1. MgTe (P-3m1): HSE06+D3(BJ) mean atomic volume 31 Å³/atom [experimental value: MgTe (P63mc): volume = 32.42 Å³/atom (diffraction)]
2. La4BiS7 (P-4m2): SevenNet-0 (machine-learned potential) mean atomic volume 25 Å³/atom
3. TiCoSi (P-62m): GGA-PBEsol mean density of states in a window of roughly ±0.2 eV centred on E_F 0.723 states/eV per atom
4. BaSrAu3 (Amm2): r²SCAN mean atomic volume 29 Å³/atom
5. NbV4Rh5 (P4/mmm): MACE-MPA-0 (machine-learned potential) formation energy from the elements -0.4 eV/atom
6. PtGeF4 (Pmn2_1): GGA-PBEsol (remark: doubtful) mean atomic volume 15 Å³/atom
7. iron monosilicide (P2_1/c), -0.8% strain applied along the [100] axis: r²SCAN cell length a 4.297 Å, b lattice parameter 4.409 Å, c lattice constant 5.151 Å, theoretical density 6.465 g/cm3, mean distance to the closest neighbouring atom 2.295 Å, minimum first-shell coordination distance d_min of Si 2.295 Å [experimental value: unstrained FeSi (P213): density = 6.1 g/cm³ (300 K)]
8. Co3PtPd3Al (C2/c): PET-OMat-S (machine-learned potential) mean atomic volume 14 Å³/atom
9. Zr2CoNiSi2 (C2/m), -1.5% strain applied along the [100] axis: HSE mean density of states in a window of roughly ±0.2 eV centred on E_F 0.355 states/eV per atom, elastic strain energy 3.021 meV/atom, uniaxial stress (tension positive) -4.547 GPa
10. thortveitite-type indium germanate: GGA-PBEsol (remark: doubtful) mean distance to the closest neighbouring atom 1.823 Å
11. Mg5Ir6Al (Immm): r²SCAN theoretical density 12.44 g/cm3, mean distance to the closest neighbouring atom 2.624 Å, cell length a 4.334 Å, b lattice parameter 6.173 Å, c lattice constant 12.99 Å, average distance from the Ir site to the atoms in its nearest-neighbour shell 2.792 Å
12. NiAs-type niobium monosulfide (P6_3/mmc), -2.25% strain applied along the [11-20] axis: optB88-vdW mean density of states in a window of roughly ±0.2 eV centred on E_F 0.694 states/eV per atom, mean carrier speed at the Fermi energy 5.037 10⁵ m/s, elastic strain energy 3.984 meV/atom, uniaxial stress (tension positive) -3.878 GPa
13. Y2ScHf3Ir6 (Immm): MACE-MPA-0 (machine-learned potential) (remark: doubtful: it relaxed to a cell whose proportions differ from the given one's by over 8%) formation energy from the elements -0.9 eV/atom
14. Ni3Cu3Sn2 (Pmmm): PET-OMat-S (machine-learned potential) shear modulus (VRH average) 40.93 GPa, E_VRH 111.6 GPa, polycrystalline Poisson's ratio ν (Hill average) 0.363, longitudinal acoustic velocity (polycrystalline average) 4.539 km/s, transverse sound velocity v_t of the polycrystalline aggregate 2.104 km/s, elastic Debye temperature θ_D 295.9 K
15. MgZr4In5 (P4/mmm): r²SCAN formation energy from the elements -0.4 eV/atom
16. C4H8N2O2Se (P-1), biaxial ε_∥ = +0.5%, (010) plane: HSE06+D3 longest Se bond length in the first coordination shell 1.931 Å, ε_⊥ (normal to the (010) plane) -0.208 %